crystal & space group & theory & volume [Å³ per atom] & lab value \\
\hline
SrCdF$_{4}$ & R$\bar{3}$m & GGA-PBEsol & 14.4 & - \\
SiGeO4 & P21 & SevenNet-0 (machine-learned potential) & 16.2 & - \\
ordered Al$_{2}$Zr$_{0.5}$Ti$_{0.5}$O$_{5}$ & Amm2 & LDA & 10.3 & - \\
Na3Sb & Immm & GGA-PBEsol & 25.7 & Na3Sb (P63/mmc): volume 29.48 Å³/atom (diffraction) \\
antifluorite potassium hexachloroplatinate & Fm$\bar{3}$m & GGA-PBEsol & 25.4 & volume 25.28 Å³/atom (120 K, diffraction) \\
Na2HgSn & F-43m & PET-MAD-S 1.6 (machine-learned potential) & 23.7 & - \\
Bi$_{4}$Sb$_{2}$Te$_{9}$ & C2/m & PET-OMAD-S+D3(BJ) (machine-learned potential) & 30.9 & - \\
Sn$_{2}$ZrGeSi$_{4}$O$_{16}$ & Fmmm & GGA-PBEsol & 9.9 & - \\
ZrPbSiO$_{6}$ & P2 & GGA-PBE & 21.7 & - \\
HgZnSnSe$_{3}$S & P1 & GGA-PBEsol & 26.0 & - \\
hexagonal graphite (carbon) & - & LDA & 8.3 & volume 8.82 Å³/atom (diffraction) \\
rock-salt calcium telluride & - & PET-OMat-S (machine-learned potential) & 32.8 & volume 31.93 Å³/atom (diffraction) \\